Simulation summary

hexagonal W₂CSi [P6̄m2] | PET-OMAD-S (machine-learned potential) | C44 241.1 GPa | νH 0.263 | speed of sound (longitudinal, polycrystalline) 5.993 km/s | isotropic aggregate VS 3.400 km/s | Debye temperature (elastic) 486.9 K
rhombohedral ordered Cd₀.₅Hg₀.₅Se [R3m] | PET-OMAD-S (machine-learned potential) | C44 12.55 GPa | νH 0.369 | speed of sound (longitudinal, polycrystalline) 3.198 km/s | isotropic aggregate VS 1.457 km/s | Debye temperature (elastic) 160.2 K
trigonal Al₃P₂N [P3m1] | DFT-PBEsol | C44 41.88 GPa | νH 0.298 | Vickers hardness (empirical model) 7.227 GPa | speed of sound (longitudinal, polycrystalline) 8.027 km/s | isotropic aggregate VS 4.308 km/s | Debye temperature (elastic) 558.8 K
GaAl2N2As [I-4m2] | PET-MAD-S 1.6 (machine-learned potential) | C44 101.7 GPa | νH 0.297 | Vickers hardness (empirical model) 9.856 GPa | speed of sound (longitudinal, polycrystalline) 7.115 km/s | isotropic aggregate VS 3.823 km/s | Debye temperature (elastic) 526.8 K
indium nitride | DFT-PBEsol | C44 47.59 GPa | νH 0.324 | Vickers hardness (empirical model) 8.096 GPa | speed of sound (longitudinal, polycrystalline) 5.469 km/s | isotropic aggregate VS 2.790 km/s | Debye temperature (elastic) 373.0 K; vs experiment: Knoop hardness = 1140 kgf/mm² (wurtzite), Debye temperature = 660 K (298 K); InN (P63mc): C44 = 55 GPa (film, grazing-incidence inelastic x-ray scattering)
hexagonal hafnium diboride, pressurized to 10 GPa | PET-OMAD-S (machine-learned potential) | C44 253.8 GPa | νH 0.162 | speed of sound (longitudinal, polycrystalline) 6.934 km/s | isotropic aggregate VS 4.402 km/s | Debye temperature (elastic) 684.0 K; vs experiment: HfB2 (P6/mmm) at ambient pressure: Poisson's ratio = 0.12 (polycrystal), Debye temperature = 550 K
Hf2ZrC2N [P3m1] | PET-OMAD-S (machine-learned potential) | C44 185.4 GPa | νH 0.218 | speed of sound (longitudinal, polycrystalline) 6.378 km/s | isotropic aggregate VS 3.830 km/s | Debye temperature (elastic) 549.3 K
layered LiCoO2 [R-3m], at 15 GPa | PET-OMAD-S (machine-learned potential) | C44 97.15 GPa | νH 0.259 | speed of sound (longitudinal, polycrystalline) 8.149 km/s | isotropic aggregate VS 4.647 km/s | Debye temperature (elastic) 794.1 K; vs experiment: LiCoO2 (R-3m): longitudinal speed of sound = 6.96 km/s (roughly, at 95% of full density, by pulse-echo ultrasound, on a textured polycrystal), transverse speed of sound = 4.09 km/s (roughly, at 95% of full density, by pulse-echo ultrasound, on a textured polycrystal); LiCoO2 (R-3m) at ambient pressure: Poisson's ratio = 0.24 (pulse-echo ultrasound)
tetragonal W₂TaTi [P4mm] | PET-OMat-S (machine-learned potential) | C44 58.03 GPa | νH 0.367 | speed of sound (longitudinal, polycrystalline) 4.308 km/s | isotropic aggregate VS 1.976 km/s | Debye temperature (elastic) 259.1 K
AuInBi [P4/nmm] | SevenNet-0 (machine-learned potential) | C44 4.50 GPa | νH 0.431 | speed of sound (longitudinal, polycrystalline) 2.356 km/s | isotropic aggregate VS 0.822 km/s | Debye temperature (elastic) 92.08 K
Hf3MoN4 [P-6m2] | PET-OMAD-S (machine-learned potential) | C44 124.6 GPa | νH 0.291 | speed of sound (longitudinal, polycrystalline) 5.822 km/s | isotropic aggregate VS 3.159 km/s | Debye temperature (elastic) 472.9 K
γ-titanium aluminide [P4/mmm], pressurized to 6 GPa | PET-OMAD-S (machine-learned potential) | C44 127.3 GPa | νH 0.272 | speed of sound (longitudinal, polycrystalline) 7.317 km/s | isotropic aggregate VS 4.092 km/s | Debye temperature (elastic) 549.9 K; vs experiment: TiAl (γ, P4/mmm) at ambient pressure: Poisson's ratio = 0.238
B2 MgAg [Pm-3m] | DFT (r2SCAN) | C44 54.43 GPa | direction-averaged Drude plasma frequency 8.605 eV | ρ0λ averaged over transport directions 9.320 10⁻¹⁶ Ω m² | νH 0.307 | speed of sound (longitudinal, polycrystalline) 4.287 km/s | isotropic aggregate VS 2.262 km/s; vs experiment: C44 = 48 GPa (B2, single crystal, 298 K)
SrMoSe4 [I41/a] | PET-OMAD-S (machine-learned potential) | C44 11.92 GPa | νH 0.380 | speed of sound (longitudinal, polycrystalline) 3.038 km/s | isotropic aggregate VS 1.336 km/s | Debye temperature (elastic) 147.5 K
hcp Zn [P63/mmc] | PET-OMAD-S (machine-learned potential) | C44 23.06 GPa | νH 0.345 | speed of sound (longitudinal, polycrystalline) 3.913 km/s | isotropic aggregate VS 1.903 km/s | Debye temperature (elastic) 263.2 K; vs experiment: C44 = 38.3 GPa (single crystal, 298 K, adiabatic), Poisson's ratio = 0.25 (rolled), longitudinal speed of sound = 4210 m/s (rolled), transverse speed of sound = 2410 m/s (from measured elastic properties), Debye temperature = 310 K (calorimetric, low-temperature limit)
hexagonal AlWHfC [P6̄m2] | PET-OMAD-S (machine-learned potential) | C44 126.4 GPa | νH 0.241 | speed of sound (longitudinal, polycrystalline) 5.190 km/s | isotropic aggregate VS 3.032 km/s | Debye temperature (elastic) 411.6 K